DFT results

GaIr₂Ca₂Si [No. 99] by PET-MAD-S 1.6 (machine-learned potential) → cell volume per atom 21 Å^3/atom
Pd3Si2 [P-3m1] by DFT (r2SCAN) → cell volume per atom 15 Å^3/atom
wolframite-type indium tantalate, ε_[010] = +0.5%, uniaxial by DFT (r2SCAN) → cell volume per atom 12 Å^3/atom [experimental value: unstrained InTaO4 (P2/c): volume = 11.98 Å³/atom (diffraction)]
Ca₂Sr₆N₄Se [No. 160], (0001) biaxial strain, ε = +0.8% by DFT-PBEsol → cell volume per atom 26 Å^3/atom
H₃SBr [No. 160], ε_[11̄00] = -1.5%, uniaxial by optB88-vdW → cell volume per atom 15 Å^3/atom
Pt₂Ir [No. 12] by MACE-MPA-0 (machine-learned potential) → cell volume per atom 15 Å^3/atom
lanthanum trialuminide [No. 59] by SOGGA → cell volume per atom 21 Å^3/atom
MgBaH₂O₂At₂ [No. 8] by DFT (r2SCAN) → cell volume per atom 24 Å^3/atom
Ti3Si [I4/mmm] by hybrid DFT (HSE06) → cell volume per atom 16 Å^3/atom
Zr₂Hf [No. 191] by hybrid DFT (HSE06) → cell volume per atom 23 Å^3/atom
MgLiCsO₂ [No. 12] by DFT-PBEsol → cell volume per atom 15 Å^3/atom
ScLiTe₂ [No. 164] by MACE-MPA-0 (machine-learned potential) → cell volume per atom 26 Å^3/atom
ordered Sr₀.₅Ca₀.₅ [No. 166] by DFT (LDA) → cell volume per atom 43 Å^3/atom
Cu₂ScY [No. 225] by DFT (r2SCAN) → cell volume per atom 19 Å^3/atom
Pb2Zn3S2Se3 [R3m] by PET-OMAD-S (machine-learned potential) → cell volume per atom 26 Å^3/atom
MoNaCsCl₆ [No. 149], (0001) biaxial strain, ε = +1.2% by DFT-PBEsol → cell volume per atom 34 Å^3/atom
In₃NaSb₂Te₂ [No. 115] by optB86b-vdW → cell volume per atom 37 Å^3/atom
Zn₂MgSeTe₂ [No. 44] by DFT-PBEsol → cell volume per atom 28 Å^3/atom
AgBa₂N [No. 160] by DFT-PBEsol → cell volume per atom 27 Å^3/atom
Ir₂Nb₂Ca [No. 139] by hybrid DFT (HSE06) → cell volume per atom 20 Å^3/atom
GaZnSc₂ [No. 225] by MACE-MPA-0 (machine-learned potential) → cell volume per atom 19 Å^3/atom
Ag₆Si [No. 12] by DFT (r2SCAN) → cell volume per atom 17 Å^3/atom
Ga₂PtRu [No. 225] by hybrid DFT (HSE06) → cell volume per atom 14 Å^3/atom
ordered AlP₀.₅Sb₀.₅ [No. 160] by r2SCAN+rVV10 → cell volume per atom 25 Å^3/atom
lanthanum indate [No. 194] by DFT (LDA) → cell volume per atom 15 Å^3/atom [experimental value: LaInO3 (Pnma): volume = 13.97 Å³/atom (295 K, diffraction)]
ordered MgMnSn₀.₇₅Ge₀.₂₅ [No. 107] by PET-OMat-S (machine-learned potential) → cell volume per atom 19 Å^3/atom
AlHg₂LiSe₄ [No. 82] by DFT (LDA) → cell volume per atom 25 Å^3/atom
VCu [Pm-3m] by BLYP → cell volume per atom 14 Å^3/atom
ordered Al₀.₂₅In₀.₂₅Ga₀.₅As₀.₇₅Sb₀.₂₅ [No. 38], (001) biaxial strain, ε = +3% by hybrid DFT (HSE06) → cell volume per atom 27 Å^3/atom
Al₂Cu₃Ni₂ [No. 12] by r2SCAN+rVV10 → cell volume per atom 12 Å^3/atom
Cu₄Hg [No. 87] by PET-OMat-S (machine-learned potential) → cell volume per atom 14 Å^3/atom
RuWNbC₃ [No. 8] by PET-OMAD-S (machine-learned potential) → cell volume per atom 10 Å^3/atom